Computed values

When V₂Cr₆Mn [C2/m, #12] is calculated with r²SCAN, the ω_p is 3.41 eV, the square root of the mean-square Fermi velocity is 3.65 ×10⁵ m/s, the resistivity–mean free path product (ρλ) is 17.4 ×10⁻¹⁶ Ω m², the min. plasma freq. is 2.97 eV, the ω_p,max is 4.04 eV and the resistivity–mean free path product along the best axis is 11.3 ×10⁻¹⁶ Ω m².
When HfTiCuZn [F4̄3m, #216] is calculated with r²SCAN, the ω_p is 3.16 eV, the square root of the mean-square Fermi velocity is 2.94 ×10⁵ m/s and the resistivity–mean free path product (ρλ) is 15.9 ×10⁻¹⁶ Ω m².
When La₅Si₂Bi [I4/mcm, #140] is calculated with r²SCAN, the ω_p is 1.93 eV, the square root of the mean-square Fermi velocity is 2.64 ×10⁵ m/s, the resistivity–mean free path product (ρλ) is 36.5 ×10⁻¹⁶ Ω m², the min. plasma freq. is 1.86 eV, the ω_p,max is 2.07 eV and the resistivity–mean free path product along the best axis is 31.4 ×10⁻¹⁶ Ω m².
We ran r²SCAN on Fe₂Co₂Ni₅ [C2/m, #12] and found that its ω_p is 6.05 eV, its square root of the mean-square Fermi velocity is 4.44 ×10⁵ m/s, its resistivity–mean free path product (ρλ) is 9.46 ×10⁻¹⁶ Ω m², its min. plasma freq. is 5.94 eV, its ω_p,max is 6.13 eV and its resistivity–mean free path product along the best axis is 8.79 ×10⁻¹⁶ Ω m².
We ran r²SCAN on SrNiIrSi₂ [I4̄m2, #119] and found that its ω_p is 4.30 eV, its square root of the mean-square Fermi velocity is 5.08 ×10⁵ m/s, its resistivity–mean free path product (ρλ) is 14.6 ×10⁻¹⁶ Ω m², its min. plasma freq. is 4.09 eV, its ω_p,max is 4.40 eV and its resistivity–mean free path product along the best axis is 13.3 ×10⁻¹⁶ Ω m².
When Ti₆Pt₅Zn [C2/m, #12] is calculated with r²SCAN, the ω_p is 3.32 eV, the square root of the mean-square Fermi velocity is 3.17 ×10⁵ m/s, the resistivity–mean free path product (ρλ) is 15.4 ×10⁻¹⁶ Ω m², the min. plasma freq. is 2.87 eV, the ω_p,max is 3.73 eV and the resistivity–mean free path product along the best axis is 13.0 ×10⁻¹⁶ Ω m².
When SmMgGa [P6̄2m, #189] is calculated with r²SCAN, the ω_p is 1.27 eV, the square root of the mean-square Fermi velocity is 3.86 ×10⁵ m/s, the resistivity–mean free path product (ρλ) is 125 ×10⁻¹⁶ Ω m², the min. plasma freq. is 0.98 eV, the ω_p,max is 1.71 eV and the resistivity–mean free path product along the best axis is 72.2 ×10⁻¹⁶ Ω m².
When Ru₃RhAl₄ [I4/mmm, #139] is calculated with r²SCAN, the ω_p is 6.38 eV, the square root of the mean-square Fermi velocity is 6.19 ×10⁵ m/s, the resistivity–mean free path product (ρλ) is 8.41 ×10⁻¹⁶ Ω m², the min. plasma freq. is 5.92 eV, the ω_p,max is 6.60 eV and the resistivity–mean free path product along the best axis is 7.88 ×10⁻¹⁶ Ω m².
We ran r²SCAN on hexagonal close-packed lithium metal and found that its ω_p is 6.65 eV, its square root of the mean-square Fermi velocity is 8.78 ×10⁵ m/s, its resistivity–mean free path product (ρλ) is 10.1 ×10⁻¹⁶ Ω m², its min. plasma freq. is 6.63 eV, its ω_p,max is 6.68 eV and its resistivity–mean free path product along the best axis is 9.97 ×10⁻¹⁶ Ω m². Measurements on Li (Im-3m) find a plasma energy of 6.4 eV (by fitting optical data).
When gamma-CuTi-type ZrAg is calculated with r²SCAN, the ω_p is 4.19 eV, the square root of the mean-square Fermi velocity is 6.58 ×10⁵ m/s, the resistivity–mean free path product (ρλ) is 20.0 ×10⁻¹⁶ Ω m², the min. plasma freq. is 3.62 eV, the ω_p,max is 4.44 eV and the resistivity–mean free path product along the best axis is 17.9 ×10⁻¹⁶ Ω m².
We ran r²SCAN on Ta₃Nb₄V [P4/mmm, #123] and found that its ω_p is 5.79 eV, its square root of the mean-square Fermi velocity is 4.21 ×10⁵ m/s, its resistivity–mean free path product (ρλ) is 6.61 ×10⁻¹⁶ Ω m², its min. plasma freq. is 4.85 eV, its ω_p,max is 6.21 eV and its resistivity–mean free path product along the best axis is 5.63 ×10⁻¹⁶ Ω m².
When CaLa2Rh4Sn3 [P-4m2] is calculated with r²SCAN, the ω_p is 2.98 eV, the square root of the mean-square Fermi velocity is 3.37 ×10⁵ m/s, the resistivity–mean free path product (ρλ) is 20.1 ×10⁻¹⁶ Ω m², the min. plasma freq. is 2.26 eV, the ω_p,max is 3.29 eV and the resistivity–mean free path product along the best axis is 16.6 ×10⁻¹⁶ Ω m².